We ran r2SCAN+U on KV3O5 (space group P1, no. 1) and found that its calculated band gap is 1.0 eV.
We ran r2SCAN+rVV10 on Na5MgSnSb (space group P-6m2, no. 187) and found that its calculated band gap is 0.6 eV.
When YAuH2 (space group P3m1, no. 156) is calculated with PBE, the calculated band gap is 0.0 eV.
We ran DD-r2SCANH with spin-orbit coupling on RbBiF6 (space group Fm-3m, no. 225) and found that its calculated band gap is 10.3 eV.
When Na3VNF5 (space group P-1, no. 2) is calculated with r2SCAN+U, the calculated band gap is 2.1 eV.
We ran HSE06 on ThSn2Te4 (space group I-42d) and found that its calculated band gap is 1.1 eV.
We ran DD-r2SCANH with spin-orbit coupling on La4O4Se3 (space group Amm2, no. 38) and found that its calculated band gap is 2.5 eV. As measured, it has a band gap of 1.9 eV (powder, diffuse reflectance).
When rock salt CsF is calculated with r2SCAN0, the calculated band gap is 8.5 eV. Measurements on it find a band gap of 9.9 eV (rocksalt).